{"compound": "C₈H₇BrO₂Ru", "space_group": "P1̄", "measured": "volume 12.71 Å³/atom (298 K, diffraction)", "method": "r2SCAN+D3(BJ)", "V/N [Å^3/atom]": 11.8}
{"compound": "MgTa2S4", "space_group": "Pnnm", "method": "DFT (PBEsol)", "V/N [Å^3/atom]": 17.5}
{"compound": "Co4Pt3Mn2", "space_group": "C2/m", "system": "-3.6% biaxial strain in the (001) plane", "method": "DFT (PBEsol)", "V/N [Å^3/atom]": 12.0}
{"compound": "ordered W₀.₅Mo₀.₅", "space_group": "Fd3̄m", "method": "r2SCAN+SOC", "V/N [Å^3/atom]": 15.8}
{"compound": "CF₃I", "space_group": "Cmce", "system": "P = 0.5 GPa", "method": "DFT-LDA", "V/N [Å^3/atom]": 17.4}
{"compound": "AgI₃", "space_group": "R3̄m", "system": "P = 4.5 GPa", "method": "vdW-DF2", "V/N [Å^3/atom]": 36.9}
{"compound": "ordered Hf₀.₄Zr₀.₆Se₀.₈Te₁.₂", "space_group": "Cm", "system": "-4.5% uniaxial deformation along [100]", "method": "r2SCAN+D3(BJ)", "V/N [Å^3/atom]": 28.4}
{"compound": "ScBiO₄", "space_group": "Cmmm", "method": "SCAN", "V/N [Å^3/atom]": 12.9}
{"compound": "ordered ZnSe₀.₂₅Te₀.₅S₀.₂₅", "space_group": "Cm", "system": "-0.8% uniaxial deformation along [001]", "method": "DFT (PBEsol)", "V/N [Å^3/atom]": 24.2}
{"compound": "MnB₄", "space_group": "Immm", "system": "-1.2% (100) biaxial strain", "measured": "unstrained MnB4 (C2/m): volume 7.33 Å³/atom (diffraction)", "method": "DFT (PBEsol)", "V/N [Å^3/atom]": 7.1}
{"compound": "Ge₂H₄O₂SSe", "space_group": "Pc", "method": "r2SCAN+D3(BJ)", "V/N [Å^3/atom]": 14.3}
{"compound": "LaCuGe", "space_group": "P-6m2", "method": "PBEsol+SOC", "V/N [Å^3/atom]": 21.2}
{"compound": "YHf3N4", "space_group": "P63/mmc", "method": "DFT (PBEsol)", "V/N [Å^3/atom]": 12.0}
{"compound": "Co₂Pb₃", "space_group": "P3̄m1", "method": "DFT (PBEsol)", "V/N [Å^3/atom]": 19.8}
{"compound": "GaBN2", "space_group": "P3m1", "system": "-1% biaxial strain in the (0001) plane", "method": "SCAN", "V/N [Å^3/atom]": 8.7}
{"compound": "GaAl3BN5", "space_group": "R3m", "method": "hybrid DFT (HSE06)", "V/N [Å^3/atom]": 9.7}